DFT results

compound	symmetry	theory	remark	result	measured
Ba₂US₆	P4₂/nmc	r²SCAN+rVV10 and HSE06	-	electronic permittivity 7.62; ionic permittivity 8.87; refractive index 2.76; birefringence 0.702; reflectance below the gap 0.219; electronic polarisability 38.3 Å³ per formula unit	-
strontium tetrachloroaluminate	I4<sub>1</sub>/acd	r²SCAN and r²SCAN+rVV10	has imaginary modes	electronic permittivity 2.44; refractive index 1.56; birefringence 0.009; reflectance below the gap 0.048; electronic polarisability 25.1 Å³ per formula unit; highest polar longitudinal frequency 548 cm-1	-
SrV<sub>2</sub>(P<sub>2</sub>O<sub>7</sub>)<sub>2</sub>	P-1	r²SCAN+U and HSE06	-	electronic permittivity 2.90; ionic permittivity 6.23; refractive index 1.70; birefringence 0.056; reflectance below the gap 0.068; electronic polarisability 24.0 Å³ per formula unit	-
CaSb<sub>2</sub>O<sub>4</sub>	C2/m	r²SCAN and r²SCAN+rVV10	-	electronic permittivity 4.35; ionic permittivity 9.45; refractive index 2.09; birefringence 0.249; reflectance below the gap 0.124; electronic polarisability 14.4 Å³ per formula unit	-
HfNCl	R-3m	HSE06	-	electronic permittivity 4.64; refractive index 2.15; birefringence 0.299; reflectance below the gap 0.134; electronic polarisability 6.64 Å³ per formula unit	-
Ba2SnOF6	Cc	HSE06	-	electronic permittivity 2.44; refractive index 1.56; birefringence 0.043; reflectance below the gap 0.048; electronic polarisability 12.4 Å³ per formula unit	-
Ti(AsO4)F	C2/c	HSE06	-	electronic permittivity 3.59; refractive index 1.90; birefringence 0.206; reflectance below the gap 0.096; electronic polarisability 9.93 Å³ per formula unit	-
La3YO6	R-3	r²SCAN	-	electronic permittivity 3.95; ionic permittivity 12.1; refractive index 1.99; birefringence 0.026; reflectance below the gap 0.109; electronic polarisability 20.7 Å³ per formula unit	-
Sr<sub>3</sub>GeSe<sub>4</sub>	Pmm2	r²SCAN and r²SCAN+rVV10	-	electronic permittivity 6.66; ionic permittivity 55.8; refractive index 2.58; birefringence 0.324; reflectance below the gap 0.195; electronic polarisability 36.2 Å³ per formula unit	-
zinc thiogallate	P-42m	HSE06	-	electronic permittivity 5.31; refractive index 2.30; birefringence 0.027; reflectance below the gap 0.156; electronic polarisability 20.4 Å³ per formula unit	-
Hg<sub>2</sub>AsCl<sub>2</sub>	C2/m	HSE06	-	electronic permittivity 6.06; refractive index 2.46; birefringence 0.190; reflectance below the gap 0.178; electronic polarisability 19.0 Å³ per formula unit	-
Rb2As3	Fmmm	r²SCAN and r²SCAN+rVV10	-	electronic permittivity 5.22; ionic permittivity 2.49; refractive index 2.28; birefringence 0.408; reflectance below the gap 0.153; electronic polarisability 24.0 Å³ per formula unit	-
SeO2	P212121	r²SCAN and r²SCAN+rVV10	-	electronic permittivity 4.03; ionic permittivity 6.30; refractive index 2.01; birefringence 0.289; reflectance below the gap 0.112; electronic polarisability 5.15 Å³ per formula unit	SeO2 (P42/mbc): refractive index 1.76 (at 589 nm), size of the birefringence 0.03 (at 589 nm)
CrGeON	Pmc21	HSE06	-	electronic permittivity 9.37; refractive index 3.06; birefringence 1.533; reflectance below the gap 0.258; electronic polarisability 9.54 Å³ per formula unit	-
Ga<sub>2</sub>GeSe<sub>4</sub>	Cccm	HSE06	-	electronic permittivity 10.2; refractive index 3.20; birefringence 0.118; reflectance below the gap 0.275; electronic polarisability 30.5 Å³ per formula unit	-
HfZr<sub>2</sub>S<sub>6</sub>	C2/m	r²SCAN and r²SCAN+rVV10	-	electronic permittivity 7.91; ionic permittivity 20.6; refractive index 2.81; birefringence 0.826; reflectance below the gap 0.226; electronic polarisability 34.0 Å³ per formula unit	-
Ba2CaSe3	P-3m1	HSE06	-	electronic permittivity 4.86; refractive index 2.20; birefringence 0.014; reflectance below the gap 0.141; electronic polarisability 26.1 Å³ per formula unit	-
Ca<sub>5</sub>NbN<sub>5</sub>	Cm	r²SCAN	-	electronic permittivity 5.81; ionic permittivity 10.1; refractive index 2.41; birefringence 0.143; reflectance below the gap 0.171; electronic polarisability 26.4 Å³ per formula unit	-
C3H10Mn2N2Se2	Cmc21	HSE06	-	electronic permittivity 3.51; refractive index 1.87; birefringence 0.152; reflectance below the gap 0.092; electronic polarisability 23.7 Å³ per formula unit	-
orthorhombic lutetium molybdate	-	HSE06	-	electronic permittivity 2.77; refractive index 1.66; birefringence 0.022; reflectance below the gap 0.062; electronic polarisability 30.0 Å³ per formula unit	-
GaRuSbO<sub>6</sub>	P4<sub>2</sub>nm	HSE06	-	electronic permittivity 5.23; refractive index 2.29; birefringence 0.200; reflectance below the gap 0.153; electronic polarisability 13.5 Å³ per formula unit	-
α′H-Ca2SiO4	Pnma	HSE06	-	electronic permittivity 2.88; refractive index 1.70; birefringence 0.006; reflectance below the gap 0.067; electronic polarisability 8.36 Å³ per formula unit	refractive index 1.645 (powder, at 589 nm, middle principal value, petrographic microscope), size of the birefringence 0.012 (γ)
Ag<sub>3</sub>(SeO<sub>4</sub>)F	P-43m	HSE06	-	electronic permittivity 3.47; refractive index 1.86; birefringence 0.000; reflectance below the gap 0.091; electronic polarisability 14.3 Å³ per formula unit	-
Mn<sub>2</sub>OF<sub>3</sub>	Imma	HSE06	-	electronic permittivity 4.11; refractive index 2.03; birefringence 0.524; reflectance below the gap 0.115; electronic polarisability 8.70 Å³ per formula unit	-